Simulation summary

C₁₄H₂₄CoN₂O₁₅As₄ (C2/c, monoclinic)
functional: hybrid DFT (HSE06)
remark: doubtful: the run may have ended in a false, metastable or unconverged electronic or spin state
maximum spin magnetic moment on a single atom: 0.908 Bohr magnetons

Sr2Ta2O7 (C2/m), on the lattice of Sr2Bi2O7
functional: B1WC
calculated energy gap: 5.62 eV
measured: unstrained Sr2Ta2O7 (Cmcm): band gap = 4.6 eV

Sc2Ir4SnGe (P4/nmm)
functional: DFT (r2SCAN)
average volume per atom: 15.8 A^3/atom

nickel sulfide (Ni₂S₃) (R-3, rhombohedral)
functional: MACE-MPA-0 (machine-learned potential)
B_0: 82 GPa

Ta₃W₃Ti₂ intermetallic (Immm, orthorhombic)
functional: EAM (force field)
lowest zone-center optical phonon frequency (negative if imaginary): 56.94 1/cm

H₂O₆P₂Zr (P-3m1, trigonal), biaxially strained by -0.8% in the (0001) plane
functional: DFT (LDA)
remark: doubtful
directionally averaged hole effective mass (harmonic mean): 1.833 m_e

K2NiF4-type FeO₄Sr₂, 90° spiral spin structure
functional: DFT (LDA)
net spin moment: 0.00 μ_B/atom

cesium iridium sulfide (CsIrS₂) (P6₃/mmc, hexagonal)
functional: DFT (PBEsol)
average volume per atom: 21.5 A^3/atom

indium aluminum phosphide (In₃Al₂P₅) (R3m, rhombohedral), biaxially strained by -2% in the (11-20) plane
functional: DFT (LDA)
directionally averaged hole effective mass (harmonic mean): 0.239 m_e

Nb₅W₄Co intermetallic (P4/mmm, tetragonal), biaxially strained by +3% in the (100) plane
functional: DFT (PBEsol)
remark: not the ground state; doubtful
DOS near E_F (about ±0.2 eV): 0.778 states/eV per atom
strain energy E_s: 33.52 meV/atom
average in-plane normal stress (+ tensile, − compressive): 10.65 GPa

Mn₅Ni₆Al intermetallic (Immm, orthorhombic)
functional: HSE03
DOS near E_F (about ±0.4 eV): 0.180 states/eV per atom
spin polarization near E_F: 28.88 %
maximum spin magnetic moment on a single atom: 4.013 Bohr magnetons

ScNiGa intermetallic (P-62m, hexagonal)
functional: DFT (LDA)
DOS near E_F (about ±0.2 eV): 0.744 states/eV per atom

calcium chromium sulfide (CaCr₂S₄) (P2/m, monoclinic), up-up-down spin configuration
functional: LDA+U
net spin moment: 0.29 μ_B/atom

Ga5H9 (I4mm)
functional: GW (G0W0@PBEsol)
calculated energy gap: 4.32 eV

SSeSn (Ima2, orthorhombic)
functional: PET-OMat-S+D3(BJ) (machine-learned potential)
average volume per atom: 30.3 A^3/atom

BaLa2FeO6 (R-3)
functional: rSCAN
remark: doubtful
directionally averaged hole effective mass (harmonic mean): 6.205 m_e

titanium manganese arsenide (TiMnAs) (P-62m, hexagonal), up-up-down spin configuration
functional: DFT (r2SCAN)
net spin moment: 0.25 μ_B/atom

CO₂-III
functional: rev-vdW-DF2
average volume per atom: 14.3 A^3/atom
measured: CO2 (Pa-3): volume = 14.82 Å³/atom (150 K, diffraction)

Ge₂H₇N₃O₂ (P-1, triclinic)
functional: DD-PBE0
calculated E_g (direct): 6.363 eV

Pt₆Mn₅Cu intermetallic (C2/m, monoclinic)
functional: MACE-MPA-0 (machine-learned potential)
remark: not the ground state
B_0: 161 GPa

magnesium lanthanum chromium oxide (MgLa₂CrO₆) (R-3, rhombohedral), biaxially strained by -0.8% in the (0001) plane
functional: DFT (r2SCAN)
net spin moment: 0.20 μ_B/atom

LaCoSb (I41md)
functional: DFT (r2SCAN)
B_0: 91 GPa

niobium hafnium platinum sulfide (NbHfPt₂S₈) (C2/m, monoclinic)
functional: SevenNet-0 (machine-learned potential)
remark: doubtful: it includes the strain energy of another functional's geometry
formation energy from the elements: -0.78 eV per atom

InAl4Sb4As (I-4)
functional: DFT (r2SCAN)
mass per unit volume: 4.492 g/cm3
average distance from each atom to its closest neighbor: 2.597 Å
lattice parameter a: 9.713 Å
lattice constant c: 6.150 Å
mean distance between the antimony site and the 4 closest atoms: 2.708 Å